DFT results

In experiments on unstrained PdMn (Pm-3m), the volume is 15.63 Å³/atom (diffraction). B2 PdMn (space group Pm-3m) (+3% biaxial strain in the (110) plane) was studied in PBE, where its volume equals 15.5 Å³ per atom.
Within PBE, PtCu4Al2 (space group R3m) (ε_[0001] = +0.8%, uniaxial) is found to have a volume of 13.7 Å³ per atom.
When CsPbI3 (Pnma) at ambient pressure is measured, the volume is 47.46 Å³/atom (295 K, diffraction). alpha-CsPbI3 (space group Pm-3m) (at 2 GPa) was studied in PBE+D3(BJ), where its volume equals 46.5 Å³ per atom.
FeCo2Ni (space group C2/m) was studied in MACE-MPA-0 (machine-learned potential), where its volume equals 11.3 Å³ per atom.
Within vdW-DF-cx, Na2MgCd (space group P63/mmc) is found to have a volume of 27.3 Å³ per atom.
Sr3SiS (space group P3m1) (at 4 GPa) was studied in PET-OMAD-S (machine-learned potential), where its volume equals 28.4 Å³ per atom.
Within PBE, YSc2N3 (space group P2/m) is found to have a volume of 12.6 Å³ per atom.
Within PET-OMat-S (machine-learned potential), PtNiGe2 (space group Pmn21) (-1% uniaxial strain along [010]) is found to have a volume of 15.5 Å³ per atom.
Within LAK, antifluorite Rb2Te (space group Fm-3m) is found to have a volume of 52.6 Å³ per atom.
Within PBEsol, Ga2AlSb3 (space group P3m1) is found to have a volume of 28.8 Å³ per atom.
In experiments on Ag (P63/mmc), the volume is 17.81 Å³/atom (diffraction). 2H-Ag was studied in vdW-DF-cx, where its volume equals 17.1 Å³ per atom.
InGaSb2 (space group P3m1) (+2% biaxial strain in the (0001) plane) was studied in rSCAN, where its volume equals 33.2 Å³ per atom.
1T-HfSe2 (space group P-3m1) (-4.5% biaxial strain in the (0001) plane) was studied in optB86b-vdW, where its volume equals 23.1 Å³ per atom.
When BiSe (Fm-3m) is measured, the volume is 26.87 Å³/atom (diffraction). BiSe (space group P63/mmc) was studied in PBE+rVV10L, where its volume equals 27.6 Å³ per atom.
TlBi (space group Pm-3m) (0.5 GPa) was studied in revPBE+D3(BJ), where its volume equals 29.2 Å³ per atom.
Measurements on AgGaTe2 (I-42d) find a volume of 29.51 Å³/atom (diffraction). Within PET-MAD-S 1.6 (machine-learned potential), AgGaTe2 (space group I4/mcm) is found to have a volume of 26.8 Å³ per atom.
Experimentally, unstrained RbLaS2 (R-3m) has a volume of 30.54 Å³/atom (293 K, diffraction). RbLaS2 (space group R-3m) (-1.2% biaxial strain in the (10-10) plane) was studied in r2SCAN, where its volume equals 30.4 Å³ per atom.
Pb2ScVO6 (space group Amm2) was studied in LDA+U, where its volume equals 12.9 Å³ per atom.
PtCo2Ni (space group P4/mmm) was studied in PBE, where its volume equals 12.2 Å³ per atom.
MgZnPF (space group P-6m2) was studied in PBE+D3, where its volume equals 17.5 Å³ per atom.
Within PET-OMat-S (machine-learned potential), HfZrN2 (space group P4/mmm) (P4/mmm chemical order, 22% hetero-pairs) is found to have a volume of 11.9 Å³ per atom.
Within SevenNet-l3i5+D3(BJ) (machine-learned potential), In5GaSe5S (space group P3m1) (ε_[1-100] = -1.5%, uniaxial) is found to have a volume of 28.1 Å³ per atom.
Ga2AlP3 (space group P3m1) was studied in PET-OMAD-S (machine-learned potential), where its volume equals 20.2 Å³ per atom.
When CuAl (C2/m) is measured, the volume is 14.03 Å³/atom (diffraction). Within PBE, CuAl (space group Pm-3m) is found to have a volume of 13.4 Å³ per atom.
Within PET-OMat-S (machine-learned potential), HfWO5 (space group Pmn21) is found to have a volume of 14.6 Å³ per atom.
Within PET-OMat-S (machine-learned potential), Ta3W2C5 (space group C2/m) ((001) in-plane biaxial strain of -3%) is found to have a volume of 10.6 Å³ per atom.
GaSb2 (space group Pa-3) was studied in optB88-vdW, where its volume equals 28.4 Å³ per atom.
OsPSb (space group Pmn21) was studied in PBE, where its volume equals 18.3 Å³ per atom.
WMoCo6 (space group P-6m2) (10 GPa) was studied in PBE, where its volume equals 11.1 Å³ per atom.
Experiment gives AgBiO3 (R-3) a volume of 14.81 Å³/atom (diffraction). Within optB88-vdW, ilmenite AgBiO3 is found to have a volume of 15.2 Å³ per atom.
Within rVV10, Sn2WMoS8 (space group Pmm2) ((100) in-plane biaxial strain of -1.5%) is found to have a volume of 21.2 Å³ per atom.
CsLaSn2O6 (space group I-42m) was studied in SevenNet-l3i5 (machine-learned potential), where its volume equals 14.5 Å³ per atom.